First-principles data

## AlB3As4 (P-6m2, no. 187)
PBE+D3(BJ) results
atomic volume: 20 Å3/atom

## CdZn5S5Se (P3m1, no. 156), (11-20) in-plane biaxial strain of -1%
PBE+D3 results
atomic volume: 21 Å3/atom

## α-LiGaO2 (R-3m), -1.5% uniaxial strain along [0001]
PET-OMat-S (machine-learned potential) results
atomic volume: 9 Å3/atom
measured: unstrained LiGaO2 (Pna21): volume 10.75 Å³/atom (diffraction)

## Al6P3As2Sb (P3m1, no. 156)
DFT (PBE) results
atomic volume: 23 Å3/atom